compound & symmetry & case & measured & theory & remark & result \\
\hline
Mg$_{4}$MnPt & C222, No. 21 & - & - & DFT-PBE & - & maximum spin magnetic moment on a single atom 3.520 μ_B \\
rutile tin dioxide & P4$_{2}$/mnm, No. 136 & uniaxial strain ∥ [001]: +3%, transverse dimensions constant & - & DFT-PBE & - & strain energy 12.34 meV per atom; axial stress under uniaxial loading (tensile positive) 10.50 GPa \\
AuOH & Fddd & - & - & DFT-PBE & - & calculated band gap E$_{g}$ 0.00 eV \\
yttrium sesquichloride (Y$_{2}$Cl$_{3}$) & C2/m, No. 12 & biaxial ε$_{∥}$ = +3.6%, (001) plane & - & AM05 & doubtful & directionally averaged hole effective mass (harmonic mean) 2.669 m_0 \\
marcasite ruthenium diphosphide & - & at p = 12 GPa & - & DFT-PBEsol & - & calculated minimum direct energy gap 1.016 eV \\
Nb2Se5 & Pbam & - & - & SCAN & doubtful: it includes the strain energy of another functional's geometry & ΔE$_{f}$ -0.49 eV atom⁻¹ \\
Sr$_{3}$P$_{4}$ & Fdd2, No. 43 & - & volume = 25.90 Å³/atom (diffraction) & DFT (r2SCAN) & - & atomic volume 26.1 Å^3/atom \\
ordered Mg$_{0.5}$Zn$_{0.5}$Cl$_{2}$ & C2/m, No. 12 & biaxially strained by +1.6% in the (100) plane, cell otherwise fixed & - & PBE+D3(BJ) & - & strain energy 3.222 meV per atom; average in-plane stress (σ$_{xx}$ + σ$_{yy}$)/2 (tensile > 0) 1.430 GPa \\
Ga$_{3}$P$_{2}$As & Imm2, No. 44 & - & - & HSE06@PBE & - & calculated band gap E$_{g}$ 2.12 eV \\
CsScHf$_{2}$O$_{6}$ & P4/mmm, No. 123 & - & - & SCAN & doubtful: it includes the strain energy of another functional's geometry & ΔE$_{f}$ -3.23 eV atom⁻¹ \\
BaCuF$_{4}$ & Cmc2$_{1}$, No. 36 & biaxial ε$_{∥}$ = +1.5%, (001) plane & - & DFT-PBE & - & maximum spin magnetic moment on a single atom 0.723 μ_B; strain energy 1.062 meV per atom; average in-plane stress (σ$_{xx}$ + σ$_{yy}$)/2 (tensile > 0) 0.934 GPa \\
sodium niobate (NaNbO$_{3}$) & Amm2, No. 38 & - & NaNbO3 (Pbcm): volume = 11.88 Å³/atom (diffraction) & DFT-PBEsol & - & atomic volume 12.4 Å^3/atom \\